Calculated properties

In experiments on unstrained AlAs (F-43m), the volume is 22.67 Å³/atom (diffraction).
Task: estimate the GFN1-xTB (tight binding) result for zinc-blende AlAs (F-43m) (-1.5% biaxial strain in the (110) plane).
Answer: volume 21.3 Å³ per atom